DFT results

trigonal SrZn2N2 [#164]
functional: HSE06 hybrid DFT
volume: 13.4 Å³/atom

cubic Nb6ReAu [#200], (110) surface
functional: r2SCAN meta-GGA
surface energy: 2.75 J/m2

orthorhombic ErVO3 [#62]
functional: r2SCAN+U
formation energy: -3.33 eV/atom

cubic ETO [#221]
functional: r2SCAN meta-GGA
volume: 11.9 Å³/atom
expt.: volume 11.91 Å³/atom (diffraction)

Nb2FeCo3 [P63/mmc], (11-20) surface
functional: r2SCAN meta-GGA
surface energy: 2.65 J/m2

orthorhombic Ti16Ni8P12O [#38], NM calculation
functional: r2SCAN meta-GGA
volume: 13.0 Å³/atom

tetragonal Ta3Tc [#123]
functional: r2SCAN meta-GGA
bulk modulus: 234 GPa

monoclinic SrCu3Si2 [#12]
functional: r2SCAN meta-GGA
volume: 16.7 Å³/atom

Sn5Se7 [C2/m]
functional: r2SCAN meta-GGA
formation energy: -0.41 eV/atom

tetragonal Sc5In6 [#123]
functional: DFT (PBEsol)
formation energy: -0.45 eV/atom

tetragonal TiTa8 [#139], (101) surface
functional: r2SCAN meta-GGA
surface energy: 2.58 J/m2

triclinic Cd8Zn3PdTe12 [#1]
functional: r2SCAN+rVV10
density: 5.88 g/cm³
energy above competing phases: 65 meV/atom
cohesive energy: 2.54 eV/atom

Mn5Fe2 [C2/c], (010) surface
functional: r2SCAN meta-GGA
work function: 4.27 eV

Mn2Fe5Al [I4/mmm], neutral Fe vacancy
functional: r2SCAN meta-GGA
change of the net moment by a vacancy: -2.58 μB

Cu3TaTeSe3 [R3m], (10-11) surface
functional: r2SCAN+rVV10
semilocal ionisation energy: 4.56 eV
semilocal electron affinity: 3.05 eV

orthorhombic PrOS [#64], (111) surface
functional: r2SCAN meta-GGA
surface energy: 0.90 J/m2